Simulation summary

trigonal Ba3PdSn2O9 (No. 164) / DFT (r2SCAN) / volume per atom: 13.8 Å³/atom
orthorhombic Pt2InSn (No. 59) / DFT (r2SCAN) / volume per atom: 20.3 Å³/atom
ZnGa4Al7 (P-3m1) / DFT (r2SCAN) / volume per atom: 16.2 Å³/atom
Sr3Mg2Bi4 (C2/m) / r²SCAN+rVV10 / volume per atom: 33.1 Å³/atom
monoclinic CoTeSe2 (No. 11) / r²SCAN+rVV10 / volume per atom: 22.7 Å³/atom
monoclinic CoSeCl (No. 11) / r²SCAN+rVV10 / volume per atom: 18.9 Å³/atom
Cs2KGaCl6 (Fm-3m) / r²SCAN+rVV10 / volume per atom: 29.8 Å³/atom
Ba5Al5Sb (P-6m2) / DFT (r2SCAN) / volume per atom: 32.3 Å³/atom
tetragonal YRu2RhB (No. 123) / DFT (r2SCAN) / volume per atom: 14.6 Å³/atom
tetragonal Y3Pd2Au (No. 123) / DFT (r2SCAN) / volume per atom: 22.0 Å³/atom
Fe2Pt9In (P4/mmm) / DFT (r2SCAN) / volume per atom: 15.2 Å³/atom
PaOCl (C2/m) / r²SCAN+rVV10 / volume per atom: 20.6 Å³/atom
hexagonal Y9Mg4Ru (No. 194) / DFT (r2SCAN) / volume per atom: 28.6 Å³/atom
orthorhombic TlInMo2O8 (No. 62) / DFT (r2SCAN) / volume per atom: 16.5 Å³/atom
Fe2Ge3 (P-4c2) / DFT (r2SCAN) / volume per atom: 14.0 Å³/atom
tetragonal NbVAl6 (No. 123) / DFT (r2SCAN) / volume per atom: 15.1 Å³/atom
monoclinic KCu3Cl6 (No. 12) / r²SCAN+U / volume per atom: 22.4 Å³/atom
monoclinic Ni2PdTe3 (No. 11) / r²SCAN+rVV10 / volume per atom: 21.3 Å³/atom
Ba3CaRh2O9 (C2/c) / DFT (r2SCAN) / volume per atom: 14.7 Å³/atom
monoclinic PdGa2Br8 (No. 12) / r²SCAN+rVV10 / volume per atom: 31.0 Å³/atom; vs experiment: volume = 33.46 Å³/atom (diffraction)
monoclinic Rb2TiI4Br2 (No. 12) / r²SCAN+rVV10 / volume per atom: 36.5 Å³/atom
hexagonal EuMgRh (No. 189) / DFT (r2SCAN) / volume per atom: 21.7 Å³/atom
rhombohedral CaCu2Si (No. 166) / DFT (r2SCAN) / volume per atom: 17.9 Å³/atom
orthorhombic ScHfZn4 (No. 47) / DFT (r2SCAN) / volume per atom: 16.7 Å³/atom